DFT results

| compound | space group | case | method | remark | result | measured |
|---|---|---|---|---|---|---|
| Al$_{7}$Cu$_{4}$GeO$_{16}$ | P2/m | - | r²SCAN+U | - | K$_{0}$ 201 GPa | - |
| ZrHfSrBaO$_{6}$ | F-43m | (2 1 1) slab | r2SCAN | - | surface formation energy 1.52 J/m² | - |
| Ta$_{4}$BTe$_{8}$ | Pbam | - | r²SCAN+rVV10 | - | volume 26.3 Å³ per atom | volume 25.30 Å³/atom (diffraction) |
| MgInGaS4 | I-4 | - | r2SCAN | - | volume 23.6 Å³ per atom | - |
| W$_{2}$Ca$_{2}$SrBa$_{3}$O$_{12}$ | P1 | (0 0 1) slab | r2SCAN | may be polar | surface formation energy 1.81 J/m² | - |
| CuSr$_{2}$TeO$_{6}$ | I4/m | - | r2SCAN | - | elongation ratio of the Wulff shape 1; Wulff shape flatness 1.01; average surface energy of the equilibrium crystal shape 1.07 J/m²; formation energy E$_{f}$ of 5 nm NPs -1.915 eV per atom | - |
| SiF$_{4}$ | I-43m | - | HSE06 | - | theoretical E$_{gap}$ 10.11 eV | - |
| LaP$_{7}$ | P2$_{1}$/c | - | r²SCAN+rVV10 | - | K$_{0}$ 63 GPa | - |